DFT results

We ran DFT-LDA on Mn2HgCd (Fm-3m) (+1.2% uniaxial strain along [111]) and found that its N(E) within ~0.2 eV of EF is 0.551 states/eV per atom, its Fermi-surface average of vF is 4.529 10⁵ m/s and its largest local spin magnetic moment μ_spin is 4.117 μB. When L12 Pd3Pt (Pm-3m) is calculated with GGA-PBE, the density is 13.94 g/cm³, the mean nearest-neighbour (NN) spacing is 2.788 Å, the unit cell dimension a is 3.942 Å and the average nearest-neighbor distance at the 12-coordinate Pt site is 2.788 Å. In experiments on AlN (wurtzite, P63mc), the bulk modulus is 209 GPa (ultrasonics). We ran GGA-PBEsol on AlN (P6_3/mmc) (optimized from the NiAs prototype) and found that its K0 is 252 GPa. When SnSi5C6 (P3m1) (-4.5% biaxial (0001) strain at constant perpendicular cell length) is calculated with GGA-PBE, the mean nearest-neighbour (NN) spacing is 1.870 Å, the minimum first-shell distance around C is 1.819 Å and the longest center-to-vertex distance in the C coordination polyhedron is 2.020 Å. When Sn2TiN4 (I-42d) is calculated with GGA-PBE, the orientationally averaged effective hole mass (harmonic average) is 1.530 mₑ. We ran LAK on Tl2EuNa (P4/mmm) (remark: doubtful) and found that its Fermi-surface average of vF is 5.487 10⁵ m/s and its spin polarisation in the vicinity of the Fermi level is -0.54 %. We ran GGA-PBEsol on Ga3AsSb2 (P3m1) and found that its E_f is -0.16 eV per atom. In experiments on GeTe (R3m), the formation enthalpy is -32.64 kJ/mol (298 K). When cubic GeTe (Fm-3m) is calculated with PET-MAD-S 1.6 (machine-learned potential), the E_f is -0.02 eV per atom. When CrFeAs2 (Pmc21) is calculated with GGA-PBEsol, the total magnetic moment per atom is 0.53 μB/atom. When ordered Sn0.2Si0.8C (P3m1) (+1% uniaxial deformation along [0001]) is calculated with GGA-PBEsol, the unit cell dimension a is 3.171 Å, the c-axis length is 13.20 Å, the density is 4.205 g/cm³, the mean nearest-neighbour (NN) spacing is 1.913 Å, the minimum first-shell distance around C is 1.855 Å and the longest center-to-vertex distance in the C coordination polyhedron is 2.056 Å. When KAg2BN2 (I4/mmm) is calculated with PET-OMat-S (machine-learned potential), the elastic constant C11 is 62.00 GPa, the elastic constant C12 is 68.13 GPa, the elastic constant C13 is 60.33 GPa, the elastic constant C33 is 114.1 GPa and the elastic constant C44 is 9.30 GPa. When InCuSe2 (I-42d) is measured, the highest zone-centre phonon is 212 cm⁻¹ (unpolarised far-infrared reflectivity). We ran MACE-MPA-0 (machine-learned potential) on alpha-InCuSe2 (remark: without LO-TO splitting) and found that its highest-frequency Γ mode without LO–TO splitting is 198 cm^-1. Experimentally, Sn3La (Pm-3m) has a volume of 27.34 Å³/atom (diffraction). When AuCu3-type Sn3La is calculated with PBE+D3, the mean atomic volume is 27.0 Å^3/atom. When monoclinic TiO (C2/m) (under biaxial strain of -3% in the (001) plane) is calculated with TPSS, the strain energy per atom is 30.60 meV atom⁻¹ and the average in-plane stress (tensile positive) is -15.02 GPa. We ran r2SCAN meta-GGA on an ultrathin sheet of ReVS4 and found that its valence band maximum below the vacuum level is 5.78 eV. We ran PBE+U on TaFeCaO5 (C2/c) and found that its largest local spin magnetic moment μ_spin is 4.210 μB.